## Ga₂CaSe₂Te₂ [Cccm], (001) biaxial strain, ε = +1.2%
PET-OMAD-S (machine-learned potential) results
V/N: 27.9 Å^3/atom

## Mo₂Zr₄C₃ [P3m1]
PET-OMat-S (machine-learned potential) results
V/N: 15.4 Å^3/atom

## ordered Hf₀.₇₅Zr₀.₂₅Se₀.₇₅Te₁.₂₅ [P3m1], under an applied pressure of 4 GPa
HSE06+D3(BJ) results
V/N: 24.2 Å^3/atom

## NbSe2 [P63/mmc]
GFN1-xTB (tight binding) results
V/N: 17.4 Å^3/atom
experiment: NbSe2 (P-6m2): volume = 22.24 Å³/atom (diffraction)

## PbV₃C [Cmcm]
r2SCAN results
V/N: 14.3 Å^3/atom

## ordered Mg₀.₅Cd₀.₅InCl₃ [R3]
PET-OMAD-S (machine-learned potential) results
V/N: 25.3 Å^3/atom

## GaMgF₅ [C2/c]
MACE-MPA-0 (machine-learned potential) results
V/N: 12.5 Å^3/atom

## Ga₂Y₂Sc₃N₇ [R3m]
SevenNet-l3i5 (machine-learned potential) results
V/N: 12.0 Å^3/atom

## stannite Cu2CdSnSe4 [I-42m]
PBEsol results
V/N: 24.1 Å^3/atom
experiment: volume = 24.26 Å³/atom (diffraction)

## Cu2CdSiSe3Te [Cm], at 0.5 GPa
PBEsol results
V/N: 23.1 Å^3/atom

## Co₂Ag₂In₃Sb₃ [P3m1]
PET-OMAD-S (machine-learned potential) results
V/N: 20.7 Å^3/atom

## Ti2W10Al3Cu [Fmm2]
r2SCAN results
V/N: 15.3 Å^3/atom

## Pb₄Au₄YLa₃ [C2/m]
PET-OMat-S (machine-learned potential) results
V/N: 27.3 Å^3/atom

## AlNaSiO₄ [I-4]
vdW-DF2 results
V/N: 13.9 Å^3/atom
experiment: AlNaSiO4 (P32): volume = 13.44 Å³/atom (300 K, diffraction)

## ZnCu₂Ca₂O₂S₂ [I4/mmm], (100) biaxial strain, ε = +1.5%
r2SCAN results
V/N: 14.9 Å^3/atom

## NbAlBa₂O₆ [Fm-3m]
SevenNet-l3i5+D3(BJ) (machine-learned potential) results
V/N: 12.9 Å^3/atom

## TaNb2Co8Al [R3m]
MACE-MPA-0 (machine-learned potential) results
V/N: 12.5 Å^3/atom

## Al₂AgCuS₃Te [Cm]
HSE06 results
V/N: 21.8 Å^3/atom

## TiWSr₂O₆ [C2/m]
HISS results
V/N: 12.0 Å^3/atom

## Au₃Ag₅ [P2/m]
N12 results
V/N: 17.2 Å^3/atom

## ordered Zr₀.₅Ti₀.₅N [P3m1]
r2SCAN results
V/N: 10.8 Å^3/atom

## AuSbAs [P213], at 1 GPa
PBEsol results
V/N: 22.0 Å^3/atom

## Sn₂Ba [P6/mmm]
PBEsol results
V/N: 34.2 Å^3/atom
experiment: Sn2Ba (P-3m1): volume = 34.65 Å³/atom (293 K, diffraction)

## Zr₃SiO₈ [I-42m]
rigid-ion Morse (force field) results
V/N: 10.9 Å^3/atom

## Ti₂ZrBa₃O₉ [P-3m1]
SevenNet-l3i5 (machine-learned potential) results
V/N: 13.8 Å^3/atom

## In5NPSb3 [Cm]
PBEsol results
V/N: 27.8 Å^3/atom

## ordered Sn₀.₅Ge₀.₂₅Si₀.₂₅ [R-3m]
PBEsol results
V/N: 27.7 Å^3/atom

## SnPb₂SrTe₃S [Pm], [100] axis strained uniaxially by +1%
PET-OMAD-S (machine-learned potential) results
V/N: 32.2 Å^3/atom

## Rh3Ni [P63/mmc]
PBEsol results
V/N: 12.9 Å^3/atom

## W₅S₈ [C2/m]
PBEsol results
V/N: 16.7 Å^3/atom

## Zr₆GeSb₂ [P-6]
PET-MAD-S 1.6 (machine-learned potential) results
V/N: 22.1 Å^3/atom

## In4GaP4Bi [R3m], -3% biaxial strain in the (0001) plane
r2SCAN results
V/N: 25.9 Å^3/atom